{"formula": "TiNbAl", "sg": "P63/mmc", "xc": "r2SCAN", "lattice constant a [Å]": 4.609, "lattice constant c [Å]": 5.447, "density [g/cm³]": 5.561, "mean distance to the nearest neighbour [Å]": 2.682}
{"formula": "GaAl3N4", "sg": "R3m", "case": "at 4 GPa", "xc": "r2SCAN", "volume [Å³ per atom]": 10.5}
{"formula": "hexagonal CoIrV", "sg": "P6₃/mmc", "xc": "PBEsol", "remark": "without LO-TO splitting", "highest zone-center phonon [cm⁻¹]": 307}
{"formula": "orthorhombic La₂Si", "sg": "Cmcm", "xc": "r2SCAN", "density [g/cm³]": 5.463, "mean distance to the nearest neighbour [Å]": 3.108, "lattice constant a [Å]": 4.448, "lattice constant b [Å]": 12.46, "lattice constant c [Å]": 6.710, "mean distance from the La site to its first shell of neighbours [Å]": 3.484}
{"formula": "Ba4HfSnO8", "sg": "Cmmm", "xc": "PET-MAD-S 1.6 (machine-learned potential)", "shear modulus (Hill average) [GPa]": 62.21, "Young's modulus (Hill average) [GPa]": 157.4, "highest zone-centre vibration of the computed cell [cm⁻¹]": 759.9, "energy of mixing from Ba2SnO4 and Ba2HfO4 in the I4/mmm structure [meV/atom]": -6.667, "Poisson's ratio (Hill average)": 0.265, "longitudinal speed of sound in a polycrystal [km/s]": 5.278}
{"formula": "monoclinic Al₄As₆BGa", "sg": "Cm", "xc": "r2SCAN", "electron effective mass [electron masses]": 0.17}
{"formula": "triclinic AuClSe", "sg": "P-1", "xc": "HSE06+D3(BJ)", "calculated smallest direct gap [eV]": 1.388}
{"formula": "tetragonal Ag₄Cl₅Na", "sg": "I4/mmm", "xc": "r2SCAN", "formation energy [eV per atom]": -0.93}
{"formula": "tetragonal Ag₄Sn", "sg": "I4/m", "xc": "r2SCAN", "density of states within about 0.4 eV of the Fermi level [states/eV per atom]": 0.265}
{"formula": "wurtzite beryllium telluride", "case": "+1.5% (11-20) biaxial strain", "xc": "DD-RSH-CAM", "calculated smallest direct gap [eV]": 3.619, "observed": "unstrained BeTe (F-43m): smallest direct gap = 4.1 eV (298 K)"}
{"formula": "monoclinic Al₄N₂PSb", "sg": "Pm", "xc": "HSE06", "calculated band gap [eV]": 0.00}
{"formula": "tetragonal InNi₆Ti", "sg": "P4/mmm", "xc": "PBEsol", "formation energy [eV per atom]": -0.31}
{"formula": "cubic HK₃O₄Se", "sg": "P-43m", "xc": "SG4", "elastic constant C44 [GPa]": 15.90, "Poisson's ratio (Hill average)": 0.266, "longitudinal speed of sound in a polycrystal [km/s]": 4.135, "transverse speed of sound in a polycrystal [km/s]": 2.336, "elastic Debye temperature [K]": 286.7}
{"formula": "MgS2O6", "sg": "R3", "xc": "SCAN+rVV10", "electron effective mass [electron masses]": 0.78}
{"formula": "tetragonal lithium zinc orthophosphate (LiZnPO₄)", "sg": "I-4", "case": "ε_[100] = +0.5%, uniaxial", "xc": "MACE-MPA-0 (machine-learned potential)", "volume [Å³ per atom]": 12.5, "observed": "unstrained LiZnPO4 (Cc): volume = 12.02 Å³/atom (diffraction)"}
{"formula": "Mg4ScAg3", "sg": "Im-3m", "xc": "PBEsol", "formation energy [eV per atom]": -0.08}
{"formula": "tetragonal HfO₄Sn₂", "sg": "P4₂/mbc", "xc": "RS-DDH", "calculated smallest direct gap [eV]": 3.102}
{"formula": "cubic LiOsPbTa", "sg": "F-43m", "xc": "r2SCAN", "hole mass (harmonic mean over directions) [m_e]": 0.476}
{"formula": "rhombohedral BaBi₂Hf", "sg": "R-3m", "xc": "rev-vdW-DF2", "bulk modulus [GPa]": 45}
{"formula": "orthorhombic Mg₃O₅Sr₂", "sg": "Immm", "xc": "SevenNet-0 (machine-learned potential)", "volume [Å³ per atom]": 13.3}
{"formula": "monoclinic CdSe₂Te₂Zn₃", "sg": "Pm", "case": "-2.4% (010) biaxial strain", "xc": "r2SCAN", "calculated band gap [eV]": 1.08}
{"formula": "tetragonal barium zirconium oxide (BaZrO₃)", "sg": "I4/mcm", "case": "biaxially strained by +3% in the (001) plane, cell otherwise fixed", "xc": "r2SCAN-L", "calculated smallest direct gap [eV]": 3.144, "observed": "unstrained BaZrO3 (cubic perovskite, Pm-3m): smallest direct gap = 4.89 eV (UV-visible transmittance)"}
{"formula": "hexagonal Al₃AuLa₃Si₂", "sg": "P-62m", "xc": "PET-OMat-S (machine-learned potential)", "bulk modulus [GPa]": 73}
{"formula": "hexagonal IrRhSi₂Zn₄", "sg": "P-6m2", "xc": "r2SCAN", "formation energy [eV per atom]": -0.44}
{"formula": "tetragonal GaPtV₂", "sg": "P4/mmm", "xc": "PBEsol", "remark": "without LO-TO splitting", "highest zone-center phonon [cm⁻¹]": 280}
{"formula": "orthorhombic GeSi₅", "sg": "Imm2", "case": "ε_[010] = -2.25%, uniaxial", "xc": "GFN1-xTB (tight binding)", "calculated smallest direct gap [eV]": 0.746}
{"formula": "orthorhombic ordered ScAs₀.₂₅Sb₀.₇₅", "sg": "Cmmm", "xc": "PBEsol", "volume [Å³ per atom]": 23.2}
{"formula": "orthorhombic Al₂GaN₄Sc", "sg": "Cmmm", "xc": "AM05", "remark": "doubtful: it includes the strain energy of another functional's geometry", "formation energy [eV per atom]": -1.03}
{"formula": "orthorhombic Au₂Se₃Si", "sg": "Imm2", "xc": "r2SCAN-L", "density of states within about 0.2 eV of the Fermi level [states/eV per atom]": 0.245}
{"formula": "trigonal B₃P₂Sb", "sg": "P3m1", "case": "+1.5% (0001) biaxial strain", "xc": "HSE06", "calculated band gap [eV]": 1.00}
{"formula": "tetragonal AlMgZr₈", "sg": "P4/m", "xc": "PET-OMat-S (machine-learned potential)", "remark": "without LO-TO splitting", "highest zone-center phonon [cm⁻¹]": 264}
{"formula": "BaMoSbO6", "sg": "P312", "xc": "SevenNet-l3i5 (machine-learned potential)", "remark": "without LO-TO splitting", "highest zone-center phonon [cm⁻¹]": 659}